Simulation summary

When InAs (F-43m) at ambient pressure is measured, the volume is 27.79 Å³/atom (diffraction). At the GFN1-xTB (tight binding) level, indium(III) arsenide (InAs) (P = 3 GPa) shows a volume of 26.8 Å³ per atom.

At the DFT (PBEsol) level, InAlPAs (space group P3m1) (-1% equibiaxial strain in (0001)) shows a strain normal to the (0001) plane of 0.531 %.

At the DFT (PBE) level, Au9HgSn2 (space group C2) shows a density of states within about 0.4 eV of the Fermi level of 0.299 states/eV per atom.

At the DFT (PBEsol) level, Hg7ZnSe3Te5 (space group R3m) (+0.75% equibiaxial strain in (0001)) shows a volume of 31.9 Å³ per atom.

At the DFT (PBE) level, BaCuCoAs2 (space group I-4m2) (-2% biaxial strain in the (001) plane) shows a lattice constant a of 4.050 Å, a lattice constant c of 12.54 Å, a density of 6.614 g/cm³, a mean distance to the nearest neighbour of 2.596 Å, a shortest distance from Cu to its first shell of neighbours of 2.391 Å and a longest distance from Cu to its first shell of neighbours of 2.391 Å.

At the DFT (PBEsol) level, MgCoO2 (space group Pmc2_1) (-0.75% equibiaxial strain in (001)) shows a magnetic moment of 0.00 μB per atom.

Experimentally, ScN (Fm-3m) has a band gap of 0.9 eV. According to HSE06 hybrid DFT, scandium mononitride (ScN) (space group P6_3/mmc) has a theoretical band gap of 1.43 eV.

According to WC, Mg2ZnO3 (space group P-3m1) (+0.5% equibiaxial strain in (11-20)) has a hole mass (harmonic mean over directions) of 1.065 m_e.

When MgGa2O4 (spinel, Fd-3m) is measured, the bulk modulus is 192 GPa (single crystal, 298 K, calculated from measured stiffnesses). According to GFN1-xTB (tight binding), magnesium gallate (MgGa2O4) (space group R3m) has a bulk modulus of 111 GPa.

At the DFT (PBEsol) level, Ru4Pt2NiAl7 (space group P4mm) (-0.8% [110] uniaxial strain) shows a theoretical band gap of 0.00 eV.

According to DFT (PBEsol), Ga2AlInAs3Sb (space group Pmm2) (-1.5% equibiaxial strain in (010)) has a theoretical band gap of 0.00 eV.

According to PET-OMAD-S (machine-learned potential), Cu3TaSe3S (space group R3m) (+1.5% equibiaxial strain in (11-20)) has an energy relative to the unstrained cell of 2.194 meV/atom and a mean in-plane stress, positive in tension of 1.066 GPa.

Measurements on unstrained Mn3SnC (cubic antiperovskite, Pm-3m) find an ordered moment of 2.4 μB (powder, for Mn, neutron diffraction). At the DFT (PBE) level, Mn3SnC (space group Pm-3m) (-1% biaxial strain in the (001) plane) shows a density of states within about 0.2 eV of the Fermi level of 0.760 states/eV per atom, a spin polarisation near the Fermi level of -37.59 %, a largest spin moment on one atom of 1.109 μB, an energy relative to the unstrained cell of 3.565 meV/atom and a mean in-plane stress, positive in tension of -4.853 GPa.

According to DFT (PBE), KSnClI2 (space group P4/mmm) (P = 4 GPa) has a volume of 36.8 Å³ per atom.

At the DFT (PBEsol) level, In2AlGaN4 (space group P3m1) (-1.6% uniaxial strain along [11-20]) shows a hole mass (harmonic mean over directions) of 0.257 m_e, an energy relative to the unstrained cell of 2.231 meV/atom and a uniaxial stress, positive in tension of -3.316 GPa.

According to SCAN, indium disilicate (In2Si2O7) (space group C2/m) (in the unit cell of Y2Si2O7) (remark: doubtful) has a hole mass (harmonic mean over directions) of 4.289 m_e.